DFT results

1. Ga2MgSiN4 (space group Pmn21), carriers: holes: HSE06 with spin-orbit coupling where it matters, at 300 K hole density-of-states effective mass (HSE06) 1.15 m_e
2. cubic TiPbO3: HSE06 with spin-orbit coupling where it matters, over all directions CBM effective mass 0.73 m_e
3. IrIn7Hg16Ag8Se32 (space group P1): r2SCAN+rVV10 crystal density 7.08 g/cm3, formation energy ΔE_cp relative to the most competing phases 68 meV atom⁻¹, cohesive energy (E_coh) 2.64 eV/atom, density of states at the Fermi energy 0.02 per eV per atom
4. inverse perovskite InNd3N(211) surface: r2SCAN meta-GGA electron work function 2.72 eV
5. Mn4Al11 (space group P-1), (001) surface: r2SCAN meta-GGA (remark: on (001), next to Mn) E_a(H2* dissociation, r2SCAN) 0.07 eV, H2 dissociation TS energy (r2SCAN) -0.22 eV
6. Ta7Nb8PtC16 (space group P-1): r2SCAN meta-GGA V/N 11.2 Å^3/atom
7. V2AgTlO6 (space group C2/c): HSE06, of the electrons alone, at long wavelengths optical birefringence 0.093, refractive index (RI) 1.967
8. GaRh5Ta2 (space group Pbam): r2SCAN meta-GGA degree of current spin polarization (negative when minority-spin dominated) 0.00 %, min. plasma freq. over all directions 1.44 eV, highest Drude plasma frequency along any direction 2.05 eV, resistivity–mean free path product 64.4 10⁻¹⁶ Ω m², best-axis resistivity scaling figure of merit ρ_0 × λ 43.8 10⁻¹⁶ Ω m², highest ρλ among the transport axes 88.4 10⁻¹⁶ Ω m²
9. SnW2O8 (space group P2/c): HSE06 hybrid DFT theoretical minimum direct band gap 4.43 eV, theoretical E_g (with SOC) 4.34 eV, crystal density 7.53 g/cm3, formation energy ΔE_cp relative to the most competing phases 81 meV atom⁻¹
10. GeSiO4 (space group P3121), (01-12) surface: r2SCAN meta-GGA VBM depth below vacuum 8.32 eV
11. Mo6Th2SrK2O24 (space group P-1): HSE06 hybrid DFT theoretical energy gap 4.15 eV
12. MoTiB2 (space group Amm2): r2SCAN meta-GGA formation energy -0.86 eV/atom
13. Hf6C5(131) surface (space group C2/m): r2SCAN meta-GGA r2SCAN molecular adsorption energy of H2O -0.90 eV
14. Mg2Si2As3P (space group C2): HSE06 hybrid DFT V/N 22.7 Å^3/atom
15. HfBa4O6 (space group R-3c), K incorporated on the Ba sublattice (KBa): r2SCAN, against HSE06's band edges trap depth of the deepest defect level, relative to the nearest band edge 0.62 eV, defect acceptor level above the valence band edge 0.62 eV
16. Zr5C4(011) surface (space group P-1): r2SCAN meta-GGA γ_surf 2.42 J m⁻²
17. Ta3GaO9 (space group C2/c): HSE06 hybrid DFT smallest HSE06 direct gap between the first and second conduction bands near the band edge (up to 5 eV) 0.18 eV
18. W2Nb3B6(111) surface (space group Cmmm): r2SCAN meta-GGA electron work function 4.41 eV
19. chalcopyrite MgSiP2 (space group I-42d): r2SCAN meta-GGA formation energy -0.53 eV/atom
20. CuAg2SbS4 (space group I-42m), neutral Ag vacancy defect (VAg): r2SCAN+rVV10 change in net magnetic moment per vacancy 0.00 μ_B
21. Ag2CdSiSe3S (space group Cm), (001) surface: r2SCAN+rVV10 (remark: may be polar) γ_surf 1.05 J m⁻²
22. Sn2GaPd9 (space group I4mm), F at an interstitial site (F_{i}): r2SCAN meta-GGA single-atom fluorine binding energy in the host 0.73 eV, change in cell volume induced by one extra fluorine atom 16.5 Å^3, difference in total cell magnetic moment (with minus without one interstitial F atom) 0.00 μ_B
23. Lu3TaO7 (space group C2221), Br on O's site: the study of a defect in HSE06 (in r2SCAN's lattice) depth of the defect donor level from the conduction band edge (HSE06 hybrid functional) 1.45 eV, E_A − E_VBM of the defect (HSE06) 3.67 eV, deepest defect transition level measured from the nearer of the VBM and CBM (HSE06) 1.45 eV
24. PtK2C2 (space group P-3m1): HSE06 hybrid DFT theoretical energy gap 1.64 eV
25. AgNiC4N4 (space group Cmcm): r2SCAN+rVV10 formation energy 0.53 eV/atom
26. CsScS2 (space group P63/mmc): the study of doping limits (r2SCAN, against HSE06's band edges) n-type pinning energy below the CBM 0.03 eV, p-type pinning energy relative to the VBM 0.09 eV
27. InWO4 (space group Cmmm): r2SCAN meta-GGA (remark: the magnetic order is undecided) magnetization M 0.17 μ_B/atom
28. CdMgPbO4(110) surface (space group Imma): HSE06, as a correction to r2SCAN+rVV10 HSE06 depth of the valence band maximum below the vacuum level 6.74 eV, HSE06 electron affinity of the most stable surface 4.67 eV
29. CoFe4 (space group C2/m): r2SCAN meta-GGA V/N 11.5 Å^3/atom
30. Sc6BiTe3 (space group P21/m): HSE06 hybrid DFT theoretical energy gap 0.00 eV
31. monoclinic NbYO4, Cr incorporated on the Nb sublattice (CrNb): the study of a defect in HSE06 (with r2SCAN's lattice and size correction) depth of the defect donor level from the conduction band edge (HSE06 hybrid functional) 3.56 eV, E_A − E_VBM of the defect (HSE06) 2.37 eV, deepest defect transition level measured from the nearer of the VBM and CBM (HSE06) 2.37 eV
32. diamond cubic Si (space group Fd-3m): r2SCAN meta-GGA V/N 20.2 Å^3/atom [expt.: volume = 20.02 Å³/atom (diffraction)]